Calculated properties

In experiments on Mg2Ge (Fm-3m), the band gap is 0.57 eV (optical indirect gap). When cubic Mg₂Ge is calculated with r2SCAN0, the theoretical widest DOS gap near the Fermi level EF is 1.359 eV and the theoretical E_LUMO − E_HOMO is 1.359 eV.
We ran PW91 on orthorhombic Zn₂SSe [Pmn2₁] and found that its theoretical widest DOS gap near the Fermi level EF is 1.477 eV and its theoretical E_LUMO − E_HOMO is 1.477 eV.
We ran rev-vdW-DF2 on a Ge-on-Bi substitution (GeBi) in orthorhombic AgBiSCl₂ [Cmcm] (on 1 of 6 sublattice sites) and found that its theoretical widest DOS gap near the Fermi level EF is 1.090 eV and its theoretical E_LUMO − E_HOMO is 0.000 eV.
When undoped SrTiO3 (Pm-3m) is measured, the band gap is 3.2 eV (298 K). When a Ga-on-Ti substitution (GaTi) in cubic SrTiO₃ [Pm-3m] (on 1 of 8 sublattice sites) is calculated with RPBE, the theoretical widest DOS gap near the Fermi level EF is 2.055 eV and the theoretical E_LUMO − E_HOMO is 0.000 eV.
When a Zn-on-Ga substitution (ZnGa) (site 2 of 2) in monoclinic YScGa₄N₆ [Cm] (doped with 25% zinc) is calculated with HSE, the theoretical widest DOS gap near the Fermi level EF is 2.773 eV, the theoretical E_LUMO − E_HOMO is 0.367 eV, the net spin magnetic moment per cell is 1 μB and the largest on-site spin moment is 0.383 μB.
When a neutral Sn-on-Ge antisite in SnGeO4 [Pnc2] (24-atom cell) is calculated with r²SCAN, the theoretical widest DOS gap near the Fermi level EF is 2.320 eV and the theoretical E_LUMO − E_HOMO is 2.320 eV.
When a neutral P-site vacancy (VP) in rhombohedral B₂NP [R3m] (supercell size: 28 atoms) is calculated with HSE, the theoretical widest DOS gap near the Fermi level EF is 1.591 eV, the theoretical E_LUMO − E_HOMO is 1.591 eV, the net spin magnetic moment per cell is 1 μB and the largest on-site spin moment is 0.380 μB.
When trigonal GeSi₁₅ [P3m1] is calculated with HSE, the theoretical widest DOS gap near the Fermi level EF is 0.943 eV and the theoretical E_LUMO − E_HOMO is 0.943 eV.
Experimentally, unstrained ZnS (zinc blende, F-43m) has a band gap of 3.68 eV (direct, bulk). We ran HSE06@PBE on ZnS [I-4m2] (under -1% of biaxial strain in the (001) plane) and found that its theoretical widest DOS gap near the Fermi level EF is 3.419 eV and its theoretical E_LUMO − E_HOMO is 3.419 eV.
In the lab, Al0.25Ga0.25In0.5P (alloy, F-43m) shows a band gap of 2.25 eV (disordered alloy, at direct-indirect crossover composition). We ran HSE03 on rhombohedral In₂GaAlP₄ [R3m] and found that its theoretical widest DOS gap near the Fermi level EF is 1.520 eV and its theoretical E_LUMO − E_HOMO is 1.520 eV.
Experimentally, undoped LiTaO3 (R3c) has a band gap of 4.7 eV. When a neutral Li-on-Ta antisite (LiTa) in ferroelectric LiTaO₃ [R3c] (supercell size: 40 atoms) is calculated with GGA-PBE, the theoretical widest DOS gap near the Fermi level EF is 3.651 eV and the theoretical E_LUMO − E_HOMO is 0.000 eV.
In experiments on undoped HfO2 (phase not stated), the band gap is 5.6 eV. When a neutral O vacancy in rutile HfO2 [P42/mnm] (24-atom cell) is calculated with HSE06@PBE, the theoretical widest DOS gap near the Fermi level EF is 3.270 eV and the theoretical E_LUMO − E_HOMO is 2.027 eV.
When a Cl-on-O substitution (ClO) (6-fold site) in tetragonal Sr₂ZrTiO₆ [I4/m] (on 1 of 18 sublattice sites) is calculated with GGA-PBE, the theoretical widest DOS gap near the Fermi level EF is 2.709 eV and the theoretical E_LUMO − E_HOMO is 0.000 eV.
Measurements on Al0.5In0.5N (alloy, wurtzite, P63mc) find an optical gap of 2.56 eV (film, sputtered on sapphire, degenerate n-type 10^20-10^21 cm-3, Burstein-Moss shifted). We ran PBE0@PBE on a Ga-on-Al substitution (GaAl) (site 1 of 3) in trigonal InAlN₂ [P3m1] (on 1 of 9 sublattice sites) and found that its theoretical widest DOS gap near the Fermi level EF is 2.279 eV and its theoretical E_LUMO − E_HOMO is 2.279 eV.
We ran GGA-PBE on a neutral interstitial O atom (Oᵢ) in trigonal Ga₂BAl₃N₆ [P31m] (supercell size: 36 atoms) and found that its theoretical widest DOS gap near the Fermi level EF is 2.916 eV and its theoretical E_LUMO − E_HOMO is 2.916 eV.
We ran GGA-PBEsol on Te substituting for Se in Li4SrSe2Br2 [P4/mmm] (1 in 8) and found that its theoretical widest DOS gap near the Fermi level EF is 2.499 eV and its theoretical E_LUMO − E_HOMO is 2.499 eV.
When a neutral Na-site vacancy (VNa) in alpha-NaAlO₂ (biaxially strained by +1.2% in the (0001) plane (ordered-cell indices), supercell of 28 atoms) is calculated with GGA-PBEsol, the theoretical widest DOS gap near the Fermi level EF is 4.442 eV and the theoretical E_LUMO − E_HOMO is 0.000 eV.
When a neutral C-on-Si antisite (CSi) (site 5 of 5) in monoclinic SnSi₅C₆ [Cm] (supercell size: 24 atoms) is calculated with PBE0@PBE, the theoretical widest DOS gap near the Fermi level EF is 2.189 eV and the theoretical E_LUMO − E_HOMO is 2.189 eV.
As measured, undoped RuP2 (Pnnm) has an optical gap of 0.8 eV (300 K, direct). We ran HSEsol on a Co-on-Ru substitution (CoRu) in marcasite RuP₂ (on 1 of 8 sublattice sites) and found that its theoretical widest DOS gap near the Fermi level EF is 0.973 eV, its theoretical E_LUMO − E_HOMO is 0.973 eV, its net spin magnetic moment per cell is 1 μB and its largest on-site spin moment is 1.011 μB.
When monoclinic W₄SSe₇ [Pm] is calculated with HSE06@PBE, the theoretical widest DOS gap near the Fermi level EF is 1.398 eV and the theoretical E_LUMO − E_HOMO is 1.398 eV.
We ran r²SCAN on a freestanding sheet of Bi₂Sb₂S₃Te₃ and found that its theoretical widest DOS gap near the Fermi level EF is 1.167 eV and its theoretical E_LUMO − E_HOMO is 1.167 eV.
We ran GGA-PBEsol on a Sr-on-K substitution (SrK) in rhombohedral KYF₄ [R-3m] (on 1 of 4 sublattice sites) and found that its theoretical widest DOS gap near the Fermi level EF is 6.573 eV and its theoretical E_LUMO − E_HOMO is 0.000 eV.
We ran HSE06@PBE on a neutral In-on-Al antisite (InAl) (site 2 of 2) in tetragonal InGa₂Al₅N₈ [P-42m] (supercell size: 32 atoms) and found that its theoretical widest DOS gap near the Fermi level EF is 3.410 eV and its theoretical E_LUMO − E_HOMO is 3.410 eV.
When In5AlN6 [R3] is calculated with GGA-PBEsol, the theoretical widest DOS gap near the Fermi level EF is 0.261 eV and the theoretical E_LUMO − E_HOMO is 0.261 eV.